DFT results

In<sub>4</sub>GaAlAs<sub>2</sub>P<sub>4</sub> (Cm, no. 8); LAK; cell volume per atom: 25.6 Å³/atom
KPb<sub>3</sub> (Pm-3m, no. 221); PBE; cell volume per atom: 32.8 Å³/atom
Mn2FeCo3P3 (Amm2); PBEsol; cell volume per atom: 10.7 Å³/atom
rhombohedral KNbO<sub>3</sub> (R3m, no. 160); PBEsol; cell volume per atom: 12.8 Å³/atom [experiment: KNbO3 (P4mm): volume 12.98 Å³/atom (diffraction)]
wurtzite CdSe; MACE-MPA-0 (machine-learned potential); cell volume per atom: 30.3 Å³/atom [experiment: volume 28.05 Å³/atom (diffraction)]
PdSbTe (P2<sub>1</sub>3, no. 198); PBE; cell volume per atom: 24.4 Å³/atom [experiment: volume 23.27 Å³/atom (diffraction)]
cotunnite-type ZrO2 (Pnma); rigid-ion Morse (force field); cell volume per atom: 10.4 Å³/atom [experiment: ZrO2 (P21/c): volume 11.70 Å³/atom (diffraction)]
Hf2ZrGeSi2N8 (C2); PBE; cell volume per atom: 12.2 Å³/atom
ordered Na<sub>0.75</sub>Li<sub>0.25</sub>H (Pm-3m, no. 221); r2SCAN+D4; cell volume per atom: 12.4 Å³/atom
Sn3SSe5 (R3); PBE+D3(BJ); cell volume per atom: 25.0 Å³/atom
tetragonal SrTiO3 (I4/mcm); PET-OMAD-S (machine-learned potential); cell volume per atom: 11.7 Å³/atom [experiment: volume 11.84 Å³/atom (diffraction)]
LiNCO (Cm); PBE; cell volume per atom: 11.3 Å³/atom
TiSiO<sub>4</sub> (P2, no. 3); PBEsol; cell volume per atom: 15.9 Å³/atom
Ag2GeS3 (Cmc21); PBEsol; cell volume per atom: 21.6 Å³/atom [experiment: volume 22.06 Å³/atom (diffraction)]
PdTeSe (P3m1, no. 156); PET-OMat-S (machine-learned potential); cell volume per atom: 22.8 Å³/atom
Re<sub>2</sub>MoO<sub>9</sub> (P-3m1, no. 164); PBEsol; cell volume per atom: 13.4 Å³/atom